As measured, ZnCaOS (P63mc) has an optical gap of 4.5 eV (the peak of the host exciton's band, not its onset, at 10 K, by luminescence excitation spectroscopy, on a powder). According to HSEsol, hexagonal ZnCaOS in P6₃mc has a computed Eg of 3.83 eV.
At the DFT (r2SCAN) level, the (001) face of monoclinic GaBi₃O₆ in P2₁/c (thickness t = 12.2 Å) shows a computed Eg of 2.37 eV.
According to HSE12s, the (001) face of monoclinic FeY₂C₂ in C2/m (thickness t = 11.3 Å) has a computed Eg of 0.00 eV.
According to hybrid DFT (HSE06), the (110) face of monoclinic Al₂Sr₃Ge₄ in C2/m (thickness t = 7.9 Å) has a computed Eg of 0.16 eV.